Computed values

Within r2SCAN+rVV10, CrGeTe2 (space group P4/mmm) is found to have a volume of 24.5 Å³/atom.

Within r2SCAN+rVV10, YAH (AlYO₃) is found to have a volume of 11.7 Å³/atom. As measured, it has a volume of 12.34 Å³/atom (diffraction).

Within DFT (r2SCAN), Ga₂NiSr (space group Cmcm, #63) is found to have a volume of 20.1 Å³/atom.

Within DFT (r2SCAN), LaGa2 (space group I41/amd) is found to have a calculated band gap of 0.00 eV. When LaGa2 (P6/mmm) is measured, the band gap is 0 eV (a metal, no gap).

Ir₂Si (space group Fm3̄m, #225) was studied in DFT (r2SCAN), where its density equals 15.52 g/cm³, its cohesive energy equals 6.84 eV/atom and its states at Fermi level equals 0.785 per eV per atom. As measured, Ir2Si (Pnma) has a density of 17.066 g/cm³ (X-ray).

Within DFT (r2SCAN), the (111) face of Rh₃P₂ (space group P4̄m2, #115) is found to have a work function of 4.87 eV.

Sn₂HfS₆ (space group P3̄m1, #164) was studied in r2SCAN+rVV10, where its magnetic moment equals 0.00 μB/atom.

ZnRh₆SmAs₃ (space group P6̄m2, #187) was studied in DFT (r2SCAN), where its density equals 10.27 g/cm³ and its states at Fermi level equals 0.518 per eV per atom.

Within DFT (r2SCAN), PdAsS (space group P2₁3, #198) is found to have a density of 6.59 g/cm³, an energy above competing phases of -50 meV/atom, a cohesive energy of 3.72 eV/atom and a states at Fermi level of 0.48 per eV per atom.

Within PBE-D3(BJ), STF-type GeO2 at 395 K and 8 bar is found to have an energy above the quartz form of 14.9 kJ/mol per T.

Rb₂Te₂S (space group Cc, #9) was studied in hybrid DFT (HSE06), where its calculated band gap equals 1.36 eV.

Within DFT (PBEsol), BaNiAs (space group Pnma) is found to have a magnetic moment of 0.00 μB/atom.

Ti2Ga2C (space group R-3m) was studied in DFT (r2SCAN), where its formation energy equals -0.64 eV/atom.

Within our DFT code (PBEsol), TiN: the TiN(001) surface with 3 Al added and 1 N removed, structure dfc52c is found to have an energy from the start of 0.40 eV.

Within DFT (r2SCAN), AlCoMgO₄ (space group Imma, #74) is found to have a density of 4.39 g/cm³, an energy above competing phases of -1 meV/atom and a cohesive energy of 5.60 eV/atom.

MgAuGa (space group P-62m) was studied in DFT (r2SCAN), where its formation energy equals -0.45 eV/atom.

Nb₂Ba₅O₁₀ (space group Pm, #6) was studied in DFT (r2SCAN), where its formation energy equals -3.05 eV/atom.

The (0001) surface of BaLu2Rh6 (space group P-3m1) was studied in DFT (PBE), where its surface energy equals 0.53 J/m2.

CuSe (space group P4/nmm, #129) was studied in DFT (r2SCAN), where its magnetic moment equals 0.00 μB/atom.

Within DFT (r2SCAN), MgSrF₄ (space group Cmc2₁, #36) is found to have a volume of 13.3 Å³/atom. In the lab, MgSrF4 (P21) shows a volume of 13.31 Å³/atom (298 K, diffraction).

AlLuCO (space group R3̄m, #166) was studied in DFT (r2SCAN), where its shear modulus equals 122 GPa and its Young's modulus equals 297 GPa.

Within DFT (r2SCAN), RbTaWO6 (space group Imma) is found to have a formation energy of -2.69 eV/atom.

ScTe (space group Fm3̄m, #225) was studied in r2SCAN+rVV10, where its magnetic moment equals 0.00 μB/atom.

ZrScSb (space group I4/mmm, #139) was studied in r2SCAN+rVV10, where its formation energy equals -0.85 eV/atom.

CuAlO₂ doped to 10^19.3 cm⁻³ with magnesium and prepared at a growth temperature of 700 °C, a copper share of 0 and an anion share of 1 was studied in VASP (PBEsol) (remark: a lower limit), where its log10 of the solubility per cm³ equals 21.50.

Within VASP (PBE, rigid bands), H|Ge1Si2|H at +1.5% strain with 15×10¹² electrons per cm² is found to have a Stark shift of the gap of 86 meV, a gate voltage of 1.94 V and a capacitance-equivalent thickness of 1.71 nm.

Cu on B in CHA-type silica with 3 Ge was studied in our DFT code (PBE-D3), where its binding of N2 equals 75.1 kJ/mol, its binding of CO2 equals 38.5 kJ/mol, its density equals 1.93 g/cm³ and its largest sphere that passes equals 3.1 Å.

Within r2SCAN+rVV10, CsKS2 (space group P63/mmc) is found to have a volume of 35.0 Å³/atom.

Within VASP (PBEsol), SiC (polytype 4H, dopant B, dopant concentration 10^17/cm³, growth temp. 1200 °C, anion share 1) (remark: in holes, at the solubility limit) is found to have a log10 of the doping limit per cm³ of 17.72.

The (100) face of α-GeS was studied in r2SCAN+rVV10, where its surface energy equals 0.25 J/m2.

Within r2SCAN+rVV10, Ba₂TeF₂ (space group P3̄m1, #164) is found to have a formation energy of -3.30 eV/atom.

Within DFT (PBE), the (111) face of L12 Pd₃La is found to have a work function of 3.61 eV.